## Cu2MgTiS4 (copper magnesium titanium sulfide) in P-42m
r²SCAN results
volume: 22.2 Å³ per atom

## Ba3SrSc2Ta2O12 in Pn-3m
HSEsol results
volume: 13.4 Å³ per atom

## AgBi5Te2 (silver bismuth telluride) in R-3m
r²SCAN+rVV10 results
volume: 33.1 Å³ per atom

## intermetallic Sr6Mg23In in Fm-3m
r²SCAN results
volume: 28.3 Å³ per atom

## YMgGe (yttrium magnesium germanide) in I4/mmm
r²SCAN results
volume: 22.2 Å³ per atom

## V3P2S in P63/mmc
r²SCAN results
volume: 14.2 Å³ per atom

## Bi2Hg4TaF12 (bismuth mercury tantalum fluoride) in P1
r²SCAN+rVV10 results
volume: 17.8 Å³ per atom

## CaGa2Si2As2 in R-3m
r²SCAN+rVV10 results
volume: 21.8 Å³ per atom

## NaBe2AlO4 in R-3m
r²SCAN results
volume: 8.2 Å³ per atom

## CuMg4O5 (copper magnesium oxide) in P-1
r²SCAN+U+rVV10 results
volume: 9.3 Å³ per atom

## La3Ac4Po8 in R-3m
r²SCAN+rVV10 results
volume: 39.9 Å³ per atom

## CoTi2NbS6 (cobalt titanium niobium sulfide) in R-3
r²SCAN results
volume: 17.3 Å³ per atom

## vanadium oxyphosphate (VO(PO4)) in P4/n
r²SCAN+U results
volume: 11.4 Å³ per atom
measured: VO(PO4) (Pnma): volume 11.87 Å³/atom (diffraction)

## intermetallic MoRu6Al5 in Immm
r²SCAN results
volume: 13.5 Å³ per atom

## Ta2Re4B3 (tantalum rhenium boride) in Ima2
r²SCAN+rVV10 results
volume: 12.1 Å³ per atom

## MgTiO2F2 in Pc
r²SCANh results
volume: 10.7 Å³ per atom

## 2H-molybdenum ditelluride
optB86b-vdW results
volume: 25.3 Å³ per atom
measured: volume 24.96 Å³/atom (diffraction)

## intermetallic RuRh3In4 in R3
r²SCAN+rVV10 results
volume: 16.9 Å³ per atom

## Rb3Mo2N5 (rubidium molybdenum nitride) in R-3c
HSE results
volume: 21.8 Å³ per atom

## intermetallic Au3Sn2 in R-3m
r²SCAN+rVV10 results
volume: 21.9 Å³ per atom

## In3Al2BiSb4 in R3m
r²SCAN+rVV10 results
volume: 32.9 Å³ per atom

## Ca2ScTaO6 (calcium scandium tantalum oxide) in P-1
r²SCAN results
volume: 12.2 Å³ per atom

## Tl2In4GeSe8 in P21
r²SCAN results
volume: 29.9 Å³ per atom

## MgHf2N3 (magnesium hafnium nitride) in Pnma
r²SCAN results
volume: 11.2 Å³ per atom